Ru2B3 (space group P6_3/mmc, no. 194), neutral point defect Ru_{B} (6-fold site), periodic cell with 40 atoms by DFT-LDA => DOS near EF (about ±0.4 eV) 0.365 states/eV per atom
alpha-lithium oxide by r2SCAN meta-GGA => V/N 8.2 Å³ per atom; vs experiment: volume 8.26 Å³/atom (diffraction)
SnPb3Se2Te2(100) surface (space group C2/m, no. 12), 21.6-Å-thick slab by vdW-DF-C09 => calculated direct band gap 0.282 eV
CoPt2Ni (space group Pmmm), (110) surface, 8.6 Å film by PW91 => net magnetic moment μ 0.85 μB per atom
NbSSe, free-standing 2D crystal by r2SCAN meta-GGA (remark: doubtful) => DOS near EF (about ±0.4 eV) 0.501 states/eV per atom
potassium hexafluoronickelate(IV) (space group Fm-3m, no. 225) by MS2 => formation energy -2.32 eV atom⁻¹; vs experiment: formation enthalpy -1963 kJ/mol, or -2.261 eV per atom (at 298 K, by solution calorimetry)
ordered Mg0.25Zn0.75O(11-20) surface (space group P3m1, no. 156), 6.6-Å-thick slab by r2SCAN+rVV10 => ionisation energy 6.01 eV
WSeTe (space group Pm, no. 6), free-standing 2D crystal, thickness 1 layer by HSE06@PBE => calculated direct band gap 1.716 eV
ordered Sn0.75Si0.25C (space group P-43m, no. 215) by MACE-MPA-0+D3(BJ) (machine-learned potential) => formation energy 0.46 eV atom⁻¹
FeSi-type RuGe by HSE06 hybrid DFT (remark: doubtful: the step to a band edge, which was taken from another method's bands, may not hold here) => calculated VBM–CBM gap 0.56 eV; vs experiment: band gap 0.15 eV (B20 cubic, ceramic, electrical resistivity)
Mo4SSe4Te3 (space group P3m1, no. 156), neutral point defect V_{S}, periodic cell with 48 atoms by r2SCAN+D3(BJ) (remark: doubtful) => net spin magnetization integrated over the cell 0.234 μB, largest atomic spin magnetic moment 0.077 μB
TaAg (space group P4/nmm, no. 129) by WC => DOS near EF (about ±0.2 eV) 0.822 states/eV per atom, Fermi-surface average of vF 4.156 10⁵ m/s